DFT results

| Compound | Symmetry | System | Method | Volume [Å³/atom] | expt. |
|---|---|---|---|---|---|
| RhGaS | Pmn21 | - | PBEsol | 15.8 | - |
| K2GaBC2 | C2/m | - | SG4 | 14.4 | - |
| monoclinic PdSe2 (palladium diselenide) | P21/c | biaxially strained by -1% in the (001) plane | optB88-vdW | 22.5 | unstrained PdSe2 (Pbca): volume 21.20 Å³/atom (diffraction) |
| tetragonal CuPd4Si3 | P4/mmm | - | PBEsol | 13.5 | - |
| LaHgS2 | Pmma | - | MACE-MPA-0 (machine-learned potential) | 25.3 | - |
| trigonal Y2O2Se (yttrium oxyselenide) | P-3m1 | - | vdW-DF3-opt2 | 17.2 | - |
| AgZnInSe3 | P1 | - | HSE06 | 26.5 | - |
| cubic ZnAu2Hf | Fm-3m | - | MACE-MPA-0 (machine-learned potential) | 17.9 | - |
| cubic MoTaNb2 | Fm-3m | - | HSE06 | 17.1 | - |
| monoclinic CuAlTe2 (copper aluminum ditelluride) | Pm | under an applied pressure of 1.5 GPa | r2SCAN+D3(BJ)-ATM+SOC | 25.0 | - |
| monoclinic GaInP2O8 | C2 | - | r2SCAN+rVV10 | 13.7 | - |
| cubic Ni4PdPt | F-43m | - | AM05 | 11.8 | - |
| Au2CuSb2Sn | R3m | - | PET-MAD-S 1.6 (machine-learned potential) | 23.6 | - |
| CrB-type YGe | Cmcm | - | PBEsol | 22.0 | - |
| rhombohedral GaIn3Se2S2 | R3m | -1.5% [11-20] uniaxial strain | r2SCAN+D3(BJ) | 26.5 | - |
| monoclinic CdC2N2Se2 | C2/c | - | LDA | 17.7 | - |
| wurtzite gallium nitride | P63mc | - | PBEsol+D3 | 11.3 | volume 11.52 Å³/atom (diffraction) |
| tetragonal NbS (niobium monosulfide) | I41md | - | PET-MAD-S 1.6 (machine-learned potential) | 15.7 | NbS (P-6m2): volume 15.55 Å³/atom (diffraction) |
| rhombohedral Al3Ga4NP6 | R3m | - | r2SCAN | 18.9 | - |
| monoclinic GePbSi2C3Sn | Cm | - | PET-MAD-S 1.6 (machine-learned potential) | 15.9 | - |
| TaPd2In | P4/mmm | - | WC | 16.6 | - |
| tetragonal AlAuCaSi2 | I-4m2 | - | HSE06 | 18.7 | - |
| tetragonal TiHfGe2O8 | I-4 | - | MACE-MPA-0 (machine-learned potential) | 10.1 | - |
| Y4AsBiSb2 | Cmmm | -3.6% biaxial strain in the (001) plane | optB88-vdW | 27.8 | - |